Calculated properties

Q: What does r2SCAN+rVV10 give for tetragonal BaSiC (P4/nmm)?
A: The formation energy is 0.34 eV/atom.

Q: What does DD-r2SCANH give for alphaII-oxovanadium(V) phosphate?
A: The calculated band gap is 4.43 eV.

Q: What does optB86b-vdW give for TlCl (Cmcm)?
A: The net magnetic moment is 0.00 μB/atom.

Task: estimate the r2SCAN+rVV10 result for YCCl (C2/m) (wavelength: 633, thickness: 10).
Answer: least plasma energy over polarisations 0.19 eV, width of the clear window above the lowest plasmon 0.02 eV, reflectance at 633 nm 38 %, plasmonic quality −ε1/ε2 at 633 nm 0.00, lightness L* 65 and redness a* 0.00

Task: estimate the r2SCAN+rVV10 result for hexagonal ZrBrCl (P-6m2).
Answer: volume 23.2 Å³/atom

Q: What does isotropic Eliashberg theory in r2SCAN give for monoclinic Y2C2HCl (Cm)?
A: The superconducting temperature by isotropic Eliashberg theory is 9.4 K.

Q: What does isotropic Eliashberg theory in PBEsol give for tetragonal LiRu2B2 (P4/mbm)?
A: The superconducting temperature by isotropic Eliashberg theory is 1.3 K.

Task: estimate the r2SCAN with spin-orbit coupling result for orthorhombic TlBi3O4I2 (Amm2).
Answer: spin splitting at the valence edge in r2SCAN 14 meV, spin splitting at the conduction edge in r2SCAN 117 meV, Rashba coefficient of the conduction edge in r2SCAN 1.28 eV Å, share of the conduction edge's spins on one axis in r2SCAN 58 % and overall share of the conduction edge's spins on one axis in r2SCAN 58 %

Q: What does r2SCAN give for cubic IrInSn (F-43m)?
A: The width of the hyperbolic range of photon energy is 0.00 eV, the chroma C* is 2, the lightness L* is 71, the redness a* is -1, the yellowness b* is 1 and the least plasma energy over polarisations is 7.02 eV.

Q: What does HSE06 give for rhombohedral MgHfN2 (R-3m)?
A: The calculated least direct gap is 3.48 eV, the density is 8.55 g/cm³ and the energy above competing phases is 14 meV/atom.

Task: estimate the r2SCAN, for the best-conducting or the mean polarisation result for orthorhombic SeIBr2 (Imm2) (wavelength: 633, thickness: 10).
Answer: energy of the lowest plasmon for the best-conducting or the mean polarisation 4.01 eV and photon energy at which transitions between bands give an ε2 of 1 for the best-conducting or the mean polarisation 2.44 eV

Q: What does r2SCAN give for inverse perovskite Sc3InN?
A: The phonon-limited resistivity at 300 K along the best direction in r2SCAN is 21.50 μΩ cm, the ratio of the highest to the lowest resistivity by direction in r2SCAN is 1, the phonon-limited resistivity at 77 K by Ziman's formula in r2SCAN is 1.61 μΩ cm, the rise of the phonon-limited resistivity with temperature at 300 K in r2SCAN is 0.42 % per K, the Drude lifetime of the electrons at 300 K in r2SCAN is 25.8 fs and the plasma energy in r2SCAN is 2.97 eV.

Q: What does PBEsol give for tetragonal lithium metathioborate (I-42d)?
A: The net magnetic moment is 0.00 μB/atom.

Task: estimate the r2SCAN+rVV10, averaged at 300 K result for monoclinic ZnGaSiAs3 (Cm).
Answer: mean hole mass 0.27 mₑ

Q: What does HSE06 give for Si2SeCl2 (Cmcm)?
A: The calculated band gap is 1.31 eV.

Task: estimate the r2SCAN+rVV10 result for Zr2Ir2SbAs (P-4m2).
Answer: density 10.57 g/cm³, energy above competing phases 21 meV/atom and cohesive energy 6.55 eV/atom

Task: estimate the a fit to the RPA's screening (on r2SCAN's bands) result for chalcopyrite CGSe.
Answer: inverse range of the screening 1.21 Å⁻¹

Task: estimate the r2SCAN+rVV10 result for cubic Rb2NaScI6 (Fm-3m).
Answer: density-of-states mass of the electrons 8.98 mₑ, electron mass in the lightest direction 2.41 mₑ, electron mass in the heaviest direction 2.41 mₑ, electrons' distance to the next band at their edge 0.36 eV, density-of-states mass of the holes 4.94 mₑ and hole mass in the lightest direction 1.19 mₑ

Task: estimate the PBEsol with the coupling to phonons result for orthorhombic Pd2AgAuH2 (Cmmm).
Answer: Sommerfeld coefficient γ 3.89 mJ/(mol K²)

Task: estimate the AMSET (r2SCAN's bands fitted to HSE06's, with spin-orbit coupling) result for tetragonal KNaNb2N4 (I-4) (temperature: 300, bands: hse06, carriers: holes, doping: 19).
Answer: Seebeck coefficient with 10¹⁹ holes per cm³ at 300 K by AMSET 385 μV/K, peak power factor with holes at 300 K by AMSET 15.5 μW/(cm K²) and peak figure of merit with holes at 300 K for an assumed lattice 0.32

Q: What does r2SCAN give for hexagonal osmium monoboride?
A: The formation energy is -0.26 eV/atom.

Q: What does r2SCAN give for orthorhombic Rb2OTe (Cmc2_1)?
A: The formation energy is -1.42 eV/atom.

Q: What does r2SCAN+rVV10 give for orthorhombic diantimony trisulfide?
A: The volume is 26.2 Å³/atom.
As measured, it has a volume of 24.30 Å³/atom (diffraction).

Q: What does r2SCAN give for orthorhombic Rb2NiTe2 (Immm)?
A: The density is 4.74 g/cm³, the energy above competing phases is 27 meV/atom and the cohesive energy is 2.93 eV/atom.